Computed values

Formula & Space group & System & Theory & Remark & Result & expt. \\
\hline
orthorhombic Pb$_{3}$SbTe$_{2}$ & Immm & - & r2SCAN+rVV10, from the optical spectrum & - & plasma energy of the free electrons 4.02 eV & - \\
monoclinic SiTeSe & C2/m & - & r2SCAN+rVV10 & - & calculated Kane energy of the transition across the least direct gap 0.03 eV & - \\
tetragonal Mg$_{6}$Cd$_{2}$SeS$_{7}$ & I4/mmm & (0 0 1) facet & DFT (r2SCAN) & - & surface energy 0.43 J/m² & - \\
orthorhombic Mg$_{2}$FeGaAl$_{2}$O$_{8}$ & Imm2 & temperature: 300 & Boltzmann equation in the hybrid HSE06 & without scattering by spins & mean lattice thermal conductivity at 300 K by the Boltzmann equation in HSE06 32.90 W/(m K); lattice thermal conductivity in its worst direction at 300 K by the Boltzmann equation in HSE06 31.97 W/(m K); ratio of the best direction's lattice thermal conductivity to the worst's at 300 K by the Boltzmann equation in HSE06 1.09 & - \\
monoclinic TlY$_{2}$Cu$_{3}$O$_{6}$ (thallium yttrium copper oxide) & C2/m & temperature: 300, grain: 50 & hybrid DFT (HSE06) & - & lattice thermal conductivity along c at 300 K by the Boltzmann equation in HSE06 15.36 W/(m K); share of the lattice thermal conductivity in HSE06 at 300 K that is left in grains of 50 nm 38 % & - \\
orthorhombic V$_{2}$Rh$_{2}$Ge$_{9}$ (vanadium rhodium germanide) & Imm2 & - & hybrid DFT (HSE06) & - & volume 19.7 Å³ per atom & - \\
cubic Zn$_{4}$P$_{2}$Te & Fd$\bar{3}$m & - & r2SCAN+rVV10 & - & density 5.16 g/cm³; energy above competing phases 83 meV/atom; cohesive energy 2.59 eV/atom & - \\
monoclinic GdB$_{3}$O$_{6}$ & C2/m & - & DFT (r2SCAN) & - & net magnetic moment 0.00 μB per atom & - \\
trigonal Ba$_{2}$Sr$_{2}$HgMn$_{2}$O$_{9}$ & P321 & - & r2SCAN+U & - & formation energy -2.41 eV per atom & - \\
hexagonal CuBe$_{2}$CoO$_{4}$ (copper beryllium cobalt oxide) & P6$_{3}$/mmc & - & Boltzmann equation in r2SCAN+U & - & share of the lattice thermal conductivity that is tunnelling between modes at 300 K by the Boltzmann equation in r2SCAN+U 0.17 %; ratio of the best direction's lattice thermal conductivity to the worst's at 300 K by the Boltzmann equation in r2SCAN+U 2.69; lattice thermal conductivity in its worst direction at 300 K by the Boltzmann equation in r2SCAN+U 55.94 W/(m K); mean width of the phonons, as a share of their frequency, at 300 K by the Boltzmann equation in r2SCAN+U 0.58 %; mean lattice thermal conductivity in r2SCAN+U at 300 K 118.9 W/(m K) & - \\
BaNiO3 & R-3m & - & hybrid DFT (HSE06) & - & volume 12.7 Å³ per atom & BaNiO3 (P63mc): volume 13.20 Å³/atom (diffraction) \\
hexagonal MoRe$_{2}$N (molybdenum rhenium nitride) & P$\bar{6}$m2 & - & DFT (r2SCAN) & - & shear modulus 187 GPa; Young's modulus 481 GPa & - \\
LiBO2 & R-3m & - & DFT (r2SCAN) & - & volume 10.2 Å³ per atom & LiBO2 (P21/c): volume 9.26 Å³/atom (diffraction) \\
cubic BaPbNbVO$_{6}$ & F$\bar{4}$3m & (1 1 0) facet & DFT (r2SCAN) & - & surface energy 1.17 J/m² & - \\
monoclinic LaBiO$_{4}$ (lanthanum bismuth oxide) & C2/c & - & G0W0 with spin-orbit coupling & - & calculated band gap 2.93 eV & - \\
tetragonal Cs-Hg-In compound Cs$_{8}$HgIn$_{10}$ & P4/nnc & - & DFT (r2SCAN) & - & volume 48.0 Å³ per atom & - \\
rhombohedral ZnCoS$_{2}$ (zinc cobalt sulfide) & R3m & temperature: 300 & r2SCAN+rVV10 & - & share of the heat-carrying phonons' scattering that is by four-phonon collisions at 300 K by the Boltzmann equation in r2SCAN 21.8 %; free path beyond which half of the heat is carried at 300 K by the Boltzmann equation in r2SCAN 408.1 nm & - \\
Pd3Pb2S2 & R-3m & - & DFT (r2SCAN) & - & ratio of the second-greatest to the greatest of the three principal plasma energies 0.78; share of sunlight that a flat surface absorbs 49 %; transmittance of daylight through a film 10 nm thick 29 %; plasmonic quality −ε1/ε2 at 633 nm 0.00; reflectance at 633 nm 48 %; contrast of the reflectance between polarisations at 633 nm 6 points & - \\
hexagonal La$_{2}$AuSi$_{3}$ (lanthanum gold silicide) & P$\bar{6}$m2 & - & DFT (r2SCAN) & - & shear modulus 38 GPa; Young's modulus 101 GPa & - \\
orthorhombic CaScB$_{3}$O$_{7}$ & Cmm2 & - & DFT (r2SCAN) & - & volume 8.8 Å³ per atom & - \\
orthorhombic AlVO$_{4}$ (aluminum vanadium oxide) & Cmcm & temperature: 300 & hybrid DFT (HSE06) & - & lattice thermal conductivity in its best direction at 300 K by the Boltzmann equation in HSE06 24.49 W/(m K); mean lattice thermal conductivity with one isotope of each element at 300 K by the Boltzmann equation in HSE06 20.73 W/(m K); share of the heat-carrying phonons' scattering that is by four-phonon collisions at 300 K by the Boltzmann equation in HSE06 3.4 %; free path beyond which half of the heat is carried at 300 K by the Boltzmann equation in HSE06 41.1 nm; lattice thermal conductivity along a at 300 K by the Boltzmann equation in HSE06 24.49 W/(m K); lattice thermal conductivity along b at 300 K by the Boltzmann equation in HSE06 20.36 W/(m K) & - \\
orthorhombic NdSbSe & Pnma & - & r2SCAN, of the electrons alone, at long wavelengths & - & birefringence 0.513; refractive index 3.772 & - \\
Ta2CN & P-6m2 & - & DFT (r2SCAN) & - & spin polarisation of the current, negative for the minority spin 0.00 %; lowest plasma frequency of any direction 2.54 eV; highest plasma frequency of any direction 5.52 eV; resistivity times mean free path 10.2 10⁻¹⁶ Ω m²; resistivity times mean free path, along the best axis 7.6 10⁻¹⁶ Ω m²; resistivity times mean free path, along the worst axis 33.6 10⁻¹⁶ Ω m² & - \\
Ti2CH2 & P-3m1 & - & r2SCAN+D4 & - & net magnetic moment 0.00 μB per atom & - \\